First-principles data

Compound & Symmetry & Case & Functional & Remark & Result & experiment \\
\hline
chalcopyrite AgGaTe2 & - & - & LDA & - & volume 29.0 Å³ per atom & volume 29.51 Å³/atom (diffraction) \\
tetragonal Ag2CuPS4 & I-4 & - & PET-OMAD-S (machine-learned potential) & - & formation energy -0.24 eV per atom & - \\
tetragonal K4Na4SOSe2 & I4mm & - & MACE-MPA-0 (machine-learned potential) & doubtful: the cell and its end members may not have kept one structure & energy of mixing from K2Na2SSe and K2Na2OSe in the P4mm structure 0.805 meV/atom & - \\
monoclinic Ag2TiCrS4 & P2/m & - & optB86b-vdW & - & magnetic moment 0.27 μB per atom & - \\
Si3C2Ge & I-4m2 & +1.5% biaxial strain in the (100) plane & N12 & - & volume 12.6 Å³ per atom & - \\
Heusler TiRu2Ga & Fm-3m & - & r2SCAN+SOC & - & density of states within about 0.2 eV of the Fermi level 0.821 states/eV per atom & - \\
rhombohedral SnGe3 & R-3m & - & r2SCAN & - & density of states within about 0.2 eV of the Fermi level 0.031 states/eV per atom & - \\
trigonal Rb2AgRhH6 & P-3m1 & - & HSE06 & - & calculated smallest direct gap 3.395 eV & - \\
AuInGe & F-43m & - & PET-OMAD-S (machine-learned potential) & - & formation energy 0.09 eV per atom & - \\
Y2Cl2I3Br & P1 & - & HISS & - & calculated band gap 4.61 eV & - \\
Cs2Sn2O3 & R-3m & - & r2SCAN+rVV10 & - & formation energy -1.62 eV per atom & - \\
monoclinic MgAgInAl & Cm & - & PBEsol+D3 & - & density of states within about 0.2 eV of the Fermi level 0.266 states/eV per atom; mean Fermi velocity 10.21 10⁵ m/s & - \\
rhombohedral As2Te3 & - & +0.8% biaxial strain in the (0001) plane & BEEF-vdW & - & lowest optical phonon at the zone centre (negative if imaginary) -48.72 cm⁻¹ & - \\
monoclinic KRbTiF4Cl2 & Cm & - & HSE06 & - & calculated band gap 4.94 eV & - \\
tetragonal RbAgGe2 & P4/mmm & - & r2SCAN & - & calculated smallest direct gap 0.872 eV & - \\
CdHg5Se2Te4 & Cm & at 3 GPa & PBEsol & without LO-TO splitting & highest zone-center phonon 185 cm⁻¹ & - \\
rhombohedral CuPtO3 & R-3 & - & PBEsol & - & formation energy -0.54 eV per atom & - \\
TiPd5 & Cmmm & - & HSE06 & - & formation energy -0.60 eV per atom & - \\
PtNi2Co3 & P4/mmm & - & r2SCAN & - & lowest optical phonon at the zone centre (negative if imaginary) 83.10 cm⁻¹ & - \\
monoclinic NaLiCdO2 & C2/m & +2.25% biaxial strain in the (001) plane & evGW0@r2SCAN & - & calculated band gap 2.69 eV & - \\
orthorhombic GeS2 & Fdd2 & -1.6% uniaxial strain along [010] & r2SCAN & doubtful: it relaxed to a cell whose proportions differ from the given one's by over 8% & lowest optical phonon at the zone centre (negative if imaginary) 34.98 cm⁻¹ & - \\
orthorhombic Sr2AgAuCu2Si4 & C222 & - & r2SCAN & - & volume 18.7 Å³ per atom & - \\
hexagonal Ca3Al4Sn2 & P-62m & - & LDA & doubtful & density of states within about 0.2 eV of the Fermi level 0.330 states/eV per atom & - \\
rhombohedral YTlTe2 & R-3m & - & r2SCAN & - & volume 35.0 Å³ per atom & - \\